First-principles data

As measured, LaYS3 (P21/m) has a band gap of 2.0 eV (at an unstated temperature). HSE06 predicts that LaYS3 in Pnma has a calculated least direct gap of 3.40 eV and a calculated band gap with spin-orbit coupling of 3.26 eV.
HSE06 gives monoclinic YSe3O9 in Cc, no. 9 a calculated least direct gap of 2.11 eV.